At the HSE level, the (010) surface of Pb3SnS4 [P21/m] (10.3 Å film) shows a computed minimum direct energy gap of 1.507 eV.
At the r²SCAN level, the monoclinic RbGeF2Cl (010) surface [P21/m, no. 11] (12.0 Å film) shows a computed minimum direct energy gap of 4.013 eV.
According to HISS, the monoclinic Ba2MgO3 (001) surface [C2/c, no. 15] (18.7 Å film) has a computed minimum direct energy gap of 4.441 eV.
According to HSE, the orthorhombic GaVO4 (110) surface [Cmcm, no. 63] (9.2 Å film) has a computed minimum direct energy gap of 1.822 eV.
According to LDA, the monoclinic Ca2ScSbO6 (010) surface [P21/c, no. 14] (5.6 Å film) has a computed minimum direct energy gap of 2.664 eV.
According to HISS, the (010) surface of Sr2Bi2O2S3 [C2/m] (4.0 Å film) has a computed minimum direct energy gap of 4.014 eV.
At the HSE level, the rhombohedral MgCd3ZnTe5 (11-20) surface [R3m, no. 160] (6.8 Å film) shows a computed minimum direct energy gap of 2.461 eV.
According to r²SCAN, the orthorhombic SrAu2SnSe4 (010) surface [I222, no. 23] (7.9 Å film) has a computed minimum direct energy gap of 1.609 eV.
At the r²SCAN level, the (100) surface of Sn2HgS3 [I4/mmm] (8.1 Å film) shows a computed minimum direct energy gap of 1.546 eV.
At the r2SCAN+D3(BJ) level, monoclinic BiSb3Te6 [Pm, no. 6] shows a computed minimum direct energy gap of 0.472 eV. Measurements on BiSb3Te6 (alloy, R-3m) find a band gap of 0.17 eV (FTIR absorption edge).
According to HISS, the (11-20) surface of Ga2Al2N3P [R3m] (8.2 Å film) has a computed minimum direct energy gap of 1.925 eV.
According to N12-SX, the (010) surface of Ga2AlP2Sb [Cm] (6.0 Å film) has a computed minimum direct energy gap of 0.997 eV.